{"compound": "KCuMnSe3", "space_group": "P21/m, no. 11", "system": "(2 1 0) facet", "method": "r2SCAN meta-GGA", "work function Φ [eV]": 4.7}
{"compound": "Mg2CdTeSe2", "space_group": "Cmc21, no. 36", "method": "r2SCAN meta-GGA", "lattice thermal conductivity along the most conductive direction at 300 K (BTE, r2SCAN) [W m-1 K-1]": 5.58}
{"compound": "BiU2N2", "space_group": "I4/mmm, no. 139", "method": "r2SCAN meta-GGA", "mean atomic volume [A^3/atom]": 20, "measured": "volume = 19.37 Å³/atom (diffraction)"}
{"compound": "ScRhTe", "space_group": "F-43m, no. 216", "method": "r2SCAN+rVV10", "crystal density [g/cm^3]": 7.48, "decomposition energy (negative if stable) [meV atom⁻¹]": -80, "cohesive energy Ec [eV atom⁻¹]": 5.38}
{"compound": "Ba2NiRuO6", "space_group": "P63/mmc, no. 194", "method": "r2SCAN meta-GGA", "E_f [eV atom⁻¹]": -2.0}
{"compound": "YSb3Se6", "space_group": "P21/m, no. 11", "method": "r2SCAN+rVV10", "calculated E_gap [eV]": 0.7}
{"compound": "Sr2Cu2CoO2Se2", "space_group": "I4/mmm, no. 139", "method": "r2SCAN+rVV10", "E_f [eV atom⁻¹]": -1.6}
{"compound": "SnTa2O6", "space_group": "C2/c, no. 15", "method": "HSE06 hybrid DFT", "net magnetization [μ_B/atom]": 0.0}
{"compound": "Na2PdC2", "space_group": "P-3m1", "method": "r2SCAN meta-GGA", "lattice thermal conductivity along the most conductive direction at 300 K (BTE, r2SCAN) [W m-1 K-1]": 13.18}
{"compound": "rhombohedral boron monosulfide", "method": "G0W0 from r2SCAN", "calculated lowest direct energy gap at the G0W0 level including spin–orbit interaction [eV]": 4.78, "calculated offset of the smallest direct gap above the band gap in G0W0 with SOC [eV]": 1.34}
{"compound": "GaSbS4", "space_group": "P2/m", "system": "temperature: 300, mass of: Ga, mass: 114.8", "method": "Boltzmann equation in r2SCAN+rVV10, with Ga's mass set to 114.8", "orientation-averaged phonon thermal conductivity at 300 K from the Boltzmann transport equation using r²SCAN and a modified mass for one element [W m-1 K-1]": 4.89, "largest principal value of the r2SCAN BTE lattice thermal conductivity tensor at 300 K with the mass of one element artificially altered [W m-1 K-1]": 6.70, "lowest directional κL at 300 K (r2SCAN, phonon BTE, mass of one element altered) [W m-1 K-1]": 1.67, "ratio of κph along the most conductive direction to that along the least conductive at 300 K with one element assigned a different mass (Boltzmann transport, r²SCAN meta-GGA)": 4.00, "mean phonon thermal conductivity of the isotopically pure crystal at 300 K from the Boltzmann transport equation in r2SCAN, with the mass of one element altered [W m-1 K-1]": 4.91, "mean phonon Γ/ω at 300 K (r2SCAN BTE, atomic mass of one species altered) [%]": 3.40}
{"compound": "SnGe3Te4", "space_group": "R3m, no. 160", "method": "Meep, on r2SCAN+rVV10 with the gap of HSE06", "polarization extinction ratio (PER) of the wire grid at 248 nm [dB]": 17.6, "optical transmission through the wire-grid polarizer (WGP) at 248 nm [%]": 45}
{"compound": "In2CS", "space_group": "I-42d", "method": "r2SCAN with the gap of HSE06, with independent particles", "highest principal refractive index n_max (1550 nm)": 2.81}
{"compound": "InGa7N8", "space_group": "Cm, no. 8", "method": "r2SCAN meta-GGA", "electronic part of the relative permittivity at the r²SCAN level": 5.66}
{"compound": "Be2Sn2AsP3", "space_group": "C2, no. 5", "method": "strained cells' stresses (r2SCAN+rVV10)", "longitudinal elastic stiffness given to AMSET [GPa]": 149}
{"compound": "CsTe2O6", "space_group": "R-3m", "method": "r2SCAN meta-GGA", "crystal density [g/cm^3]": 5.66, "decomposition energy (negative if stable) [meV atom⁻¹]": -98, "cohesive energy Ec [eV atom⁻¹]": 3.76}
{"compound": "NdNiGe2", "space_group": "Cmcm, no. 63", "method": "r2SCAN meta-GGA", "width of the photon-energy interval showing hyperbolic behaviour [eV]": 0.00, "C* value in CIELAB colour space": 1, "CIE L*": 74, "a* value": 1, "b* color value (+ yellow, − blue)": 0.0, "smallest principal value of ħω_p [eV]": 3.52}
{"compound": "Sr2HfO4", "space_group": "P42/ncm", "method": "r2SCAN0", "remark": "without LO-TO splitting", "highest optical phonon frequency at Γ [1/cm]": 846}
{"compound": "Ho5CuS4", "space_group": "I4/m, no. 87", "system": "(1 1 0) facet", "method": "r2SCAN meta-GGA", "E_surf [J m-2]": 1.0}
{"compound": "antifluorite Mg2Ge", "space_group": "Fm-3m", "method": "r2SCAN meta-GGA", "electronic part of the relative permittivity at the r²SCAN level": 12.95, "measured": "electronic permittivity = 13.9"}
{"compound": "Ti2V4O9", "space_group": "P-3c1, no. 165", "method": "Boltzmann equation in the hybrid HSE06", "HSE06 BTE fraction of phonon thermal conductivity arising from intermode tunneling at 300 K [%]": 5.20, "average phonon broadening relative to mode frequency at 300 K from the BTE with the HSE06 hybrid functional [%]": 1.20}
{"compound": "CsBi3Se5", "space_group": "Pnma", "method": "HSE06 hybrid DFT", "calculated direct band gap [eV]": 1.63}
{"compound": "Na2In3Ge", "space_group": "P3m1, no. 156", "method": "r2SCAN meta-GGA", "mean atomic volume [A^3/atom]": 25}
{"compound": "HgCd2SeS2", "space_group": "Cmc21, no. 36", "method": "an optimally tuned hybrid (PBE-based, with a spin-orbit correction)", "calculated band gap indirectness (E_dir − Eg) from the optimally tuned hybrid [eV]": 0.00}
{"compound": "Hf6ON2", "space_group": "P-31m, no. 162", "method": "the Boltzmann equation for a metal (on r2SCAN's electron-phonon coupling, with PBEsol's spin-orbit correction)", "conduction-electron mean free path at 300 K calculated with r2SCAN plus any correction for spin-orbit interaction [nm]": 2.0, "r2SCAN electron-phonon resistivity at 300 K, SOC-corrected where applicable [uOhm cm]": 132.59, "electrical resistivity of a square nanowire 8 nm wide at 300 K (r2SCAN, with any SOC correction) [uOhm cm]": 164.4, "electron transport relaxation time τtr at 300 K (Drude model, r2SCAN, incl. any SOC correction) [fs]": 6.8, "resistivity anisotropy ρ_max/ρ_min (r2SCAN, with any spin-orbit correction)": 1.16, "phonon-limited resistivity at 300 K along the most conductive direction (r2SCAN, with any spin-orbit correction) [uOhm cm]": 126.58}
{"compound": "PrCoGe3", "space_group": "I4mm, no. 107", "method": "r2SCAN meta-GGA", "ρph(300 K) along the best-conducting direction (r2SCAN) [uOhm cm]": 28.09}
{"compound": "CaBiTaO5", "space_group": "Pbca, no. 61", "method": "HSE06 hybrid DFT", "calculated direct band gap [eV]": 4.38, "crystal density [g/cm^3]": 7.35, "decomposition energy (negative if stable) [meV atom⁻¹]": 22}
{"compound": "Ag2InGaO4", "space_group": "P-3m1, no. 164", "method": "r2SCAN's bands fitted to HSE06's (with spin-orbit coupling)", "HSE06+SOC band gap of the bands used [eV]": 1.74}
{"compound": "Ba2Ga", "space_group": "C2/m, no. 12", "method": "optB86b-vdW", "net magnetization [μ_B/atom]": 0.0}
{"compound": "perovskite DyVO3", "method": "r2SCAN meta-GGA", "E_f [eV atom⁻¹]": -3.3}
{"compound": "Na2ZnSnO4", "space_group": "P2/m", "method": "r2SCAN meta-GGA", "mean atomic volume [A^3/atom]": 11}
{"compound": "alpha-gallium sesquioxide", "method": "DD-r2SCANH with spin-orbit coupling", "DD-r2SCANH minimum direct gap minus fundamental gap [eV]": 0.24}